crystal; space group; case; experiment; theory; remark; result
trigonal AlIn2N3; P3m1, no. 156; +2% biaxial strain in the (10-10) plane, other dimensions held; -; DFT (PBEsol); -; "energy relative to the unstrained structure 11.48 meV per atom; average in-plane stress (tensile positive) 6.583 GPa"
Pt3NiCu8; Pmmm; +1.5% uniaxial strain along [100]; -; EAM (force field); -; volume per atom 11.8 Å^3/atom
rhombohedral ordered GaP0.5Sb0.5; R-3m, no. 166; -; -; DFT-LDA; -; lowest zone-center optical phonon frequency (negative if imaginary) 73.08 1/cm
trigonal ordered AlSe0.75S0.25; P3m1, no. 156; -; -; PBE+rVV10L; -; calculated band gap Eg 1.10 eV
rhombohedral Mn2BiSbO6; R3, no. 146; spins alternating (0001) planes; -; DFT (PBE); -; volume per atom 12.6 Å^3/atom
SrAl2HfO6; R32; -; -; hybrid DFT (HSE06); -; calculated band gap Eg 5.28 eV
cubic ordered Al0.25In0.75P; P-43m, no. 215; -1% uniaxial strain along [110]; Al0.25In0.75P (alloy, P63mc): band gap 2.05 eV (nanostructure, 300 K, cathodoluminescence); HSE06@PBE; -; calculated min. direct gap 1.963 eV
Hf2Ru2AsP; P-6; -; -; SevenNet-0 (machine-learned potential); -; "VRH shear modulus G 39.25 GPa; Young's modulus (Voigt–Reuss–Hill average) 110.5 GPa; C11 259.1 GPa; C12 169.5 GPa; C13 178.8 GPa; C33 230.2 GPa"
trigonal Al3CuIrMo3; P3m1, no. 156; -; -; DFT (r2SCAN); doubtful: it includes the strain energy of another functional's geometry; heat of formation -0.14 eV per atom
wurtzite BeTe; P63mc, no. 186; +1.5% uniaxial strain along [11-20], other dimensions held; -; PET-OMat-S (machine-learned potential); -; "energy relative to the unstrained structure 1.738 meV per atom; σ_uniaxial (tensile > 0) 1.594 GPa"
AlAs; -; -1% biaxial strain in the (001) plane; unstrained AlAs (zinc blende, F-43m): highest zone-centre phonon 363 cm⁻¹ (Raman); CHGNet 0.3.0 (machine-learned potential); without LO-TO splitting; highest optical phonon frequency at Γ 187 1/cm
monoclinic ordered HfGe0.5Si0.5O4; C2/m, no. 12; -; -; DFT-LDA; -; heat of formation -3.17 eV per atom
trigonal Pb2ZrBa3O9; P-3m1, no. 164; -; -; DFT (PBEsol); doubtful; mh* (harmonic average over directions) 1.159 m_0
monoclinic MgSiO3; Cm, no. 8; +0.75% biaxial strain in the (100) plane; unstrained MgSiO3 (Pbca): volume 10.43 Å³/atom (diffraction); SevenNet-0 (machine-learned potential); doubtful: it relaxed to a cell whose proportions differ from the given one's by over 8%; volume per atom 10.6 Å^3/atom
monoclinic ordered Co2Si0.75Ge0.25; Pm, no. 6; +1% biaxial strain in the (001) plane; -; DFT (PBE); -; "near-Fermi-level density of states (DOS, window half-width ≈ 0.4 eV) 0.979 states/eV per atom; spin polarisation of the electronic states near the Fermi level -16.87 %; max. atomic spin moment ms 0.632 Bohr magnetons; energy relative to the unstrained structure 2.184 meV per atom; average in-plane stress (tensile positive) 3.102 GPa"
rock-salt AlN; -; -; AlN (F-43m): smallest direct gap 5.93 eV (film, spectroscopic ellipsometry); DFT (PBE); -; calculated min. direct gap 5.789 eV
monoclinic RhSi; P21/c, no. 14; -; "a = 4.589, b = 4.573, c = 5.524 Å (powder, on the paper's own axes); RhSi (cubic, P213): density 8.51 g/cm³"; DFT (PBE); -; "lattice parameter a 4.607 angstrom; cell parameter along the b axis 4.596 angstrom; unit-cell edge length c 5.612 angstrom; volumetric mass density 8.094 g/cc; mean distance to the closest neighbouring atom 2.421 angstrom; β (conventional cell) 115.2 deg"
tetragonal InCr2LiF8; I422, no. 97; -1.2% biaxial strain in the (001) plane; -; LDA+U; -; total magnetic moment per atom 0.67 μB per atom
Bi3PO7; P-1; -; -; DFT (PBE); -; heat of formation -1.40 eV per atom
ZrTi3Si4; Pm; -1.2% uniaxial strain along [100]; -; DFT (PBEsol); -; "near-Fermi-level density of states (DOS, window half-width ≈ 0.2 eV) 0.291 states/eV per atom; energy relative to the unstrained structure 1.908 meV per atom; σ_uniaxial (tensile > 0) -3.413 GPa"
AuTe2I; Pmma; -1% biaxial strain in the (001) plane; -; DFT (PBEsol); -; "distance from I to its farthest first-shell neighbor 4.039 angstrom; out-of-plane strain ε⊥ for the (001) orientation 1.090 %"
FeCoSi2; P21; -; -; DFT (PBEsol); -; "lattice parameter a 4.406 angstrom; cell parameter along the b axis 4.403 angstrom; unit-cell edge length c 4.408 angstrom; volumetric mass density 6.639 g/cc; mean distance to the closest neighbouring atom 2.276 angstrom; β (conventional cell) 90.30 deg"
trigonal Al10WNb; P312, no. 149; +0.75% biaxial strain in the (0001) plane; -; MACE-MPA-0 (machine-learned potential); -; volume per atom 15.6 Å^3/atom
hexagonal InCaAs; P63/mmc, no. 194; -; -; PET-MAD-S 1.6 (machine-learned potential); -; lowest zone-center optical phonon frequency (negative if imaginary) 31.36 1/cm